At the HSE06+D3 level, C4H6O2S2 (P-1, triclinic) (at 4.5 GPa) shows a calculated band gap of 3.66 eV.

According to r2SCAN, 15R-ZnS (R3m) (+4.5% biaxial strain in the (0001) plane) has an electron effective mass m* of 0.19 m_0. Experimentally, unstrained ZnS (F-43m) has an electron mass of 0.2 m_e (infrared cyclotron resonance in pulsed fields).

According to r2SCAN, Ti4AlSiC2 (P-6m2, hexagonal) has a density of 4.197 g/cc, an average nearest-neighbor distance ⟨dNN⟩ of 2.277 angstrom, a unit-cell parameter a of 3.054 angstrom, a unit-cell edge length c of 13.25 angstrom and a mean bond length between the Si site and its 12 nearest neighbours of 2.872 angstrom.

At the PBEsol level, Li2CrBr5 (Cm, monoclinic) shows a mean bond length between the Cr site and its 5 nearest neighbours of 2.475 angstrom.

At the PET-OMat-S (machine-learned potential) level, Mn3Cr5 (Im-3m) (remark: without LO-TO splitting) shows a highest optical phonon frequency at Γ of 307 cm-1.

At the PBEsol level, Zr2NiSbP (P63/mmc) (on the lattice of Zr2NiAsP) (remark: doubtful) shows a DOS within ~0.2 eV of EF of 0.330 states/eV per atom.

At the HSE06 level, shcherbinaite (vanadium pentoxide) (+2.25% shear strain between [010] and [001]) (remark: doubtful: it relaxed to a cell whose proportions differ from the given one's by over 8%) shows a calculated direct gap Eg,dir of 4.016 eV, an E(ε) − E(0) of 0.459 meV per atom and a shear stress of 0.476 GPa. Experimentally, unstrained V2O5 (Pmmn) has a smallest direct gap of 2.3 eV (powder, diffuse reflectance).

According to LDA, CsCl-type strontium telluride has an average volume per atom of 31.4 Å³/atom.

At the MACE-MPA-0+D3(BJ) (machine-learned potential) level, CsCl-type strontium oxide (at 10 GPa) shows an average volume per atom of 13.9 Å³/atom. As measured, SrO (Fm-3m) at ambient pressure has a volume of 14.99 Å³/atom (diffraction).

According to HSE06, Ga4Al3InAs6Sb2 (Cm, monoclinic) (+2.4% uniaxial strain along [100]) has an electron effective mass m* of 0.09 m_0.

According to r2SCAN, RuCu11 (C2/m, monoclinic) has an average volume per atom of 11.7 Å³/atom.

According to PBEsol, Zr3Ta4C7 (R3m, rhombohedral) (-1.5% biaxial strain in the (0001) plane) has an average volume per atom of 11.4 Å³/atom.

According to r2SCAN+D4, C14H14Cl2HgN2O (P-1) (remark: doubtful) has an electron effective mass m* of 3.25 m_0.

At the PET-OMat-S (machine-learned potential) level, Fe2Pd5Ni2Si (P4/mmm, tetragonal) (remark: without LO-TO splitting) shows a highest optical phonon frequency at Γ of 317 cm-1.

According to HSE06, Sr4SeTe3 (Cmmm, orthorhombic) (+1.2% uniaxial strain along [100]) has a calculated band gap of 2.45 eV.

At the HSE06 level, MoCo3B2 (P6/mmm, hexagonal) shows a lowest Γ-point phonon frequency excluding acoustic modes (imaginary reported as negative) of 75.82 cm-1.